Computed values

At the PET-OMat-S (machine-learned potential) level, NiWSb2 in P63/mmc shows an elastic constant C44 of 83.87 GPa, a Poisson's ratio (Hill average) of 0.332, a longitudinal speed of sound in a polycrystal of 4.151 km/s, a transverse speed of sound in a polycrystal of 2.081 km/s and an elastic Debye temperature of 260.6 K.
At the MACE-MPA-0 (machine-learned potential) level, RbAg2AuS2 in C2/m (C2/m order with 33% unlike pairs) shows an energy of formation of -0.45 eV/atom.
At the PET-OMat-S (machine-learned potential) level, Mn3Fe2Pd in P3m1 (on the lattice of Mn3Fe2Ni) shows a bulk modulus of 212 GPa.
At the PET-OMat-S (machine-learned potential) level, Au1 Ce1 Ge1 in #186 (biaxial ε∥ = -2.4%, (11-20) plane) shows a volume of 22.3 Å³/atom. Measurements on unstrained Au1 Ce1 Ge1 (P63mc) find a volume of 22.79 Å³/atom (diffraction).